Crystal; Symmetry; System; Theory; Remark; Result; experimental value
cubic AlN; #216; -; PBE+D3(BJ); -; V/N 10.5 Å³ per atom; AlN (P63mc): volume 10.43 Å³/atom (diffraction)
VMoGe4(100) surface; #11; thickness t = 18.9 Å; PBE; doubtful: it includes the strain energy of another functional's geometry; γ_surf 1.66 J/m^2; -
TiAl3C3; P63/mmc; As substituting for C (3-fold site), 1 in 18; PBE; -; energy of substitution 0.80 eV; -
CdCl2-type CoCl2; -; sheet, thickness of 3 layers; rVV10; -; total magnetic moment per atom 1.00 μB/atom; -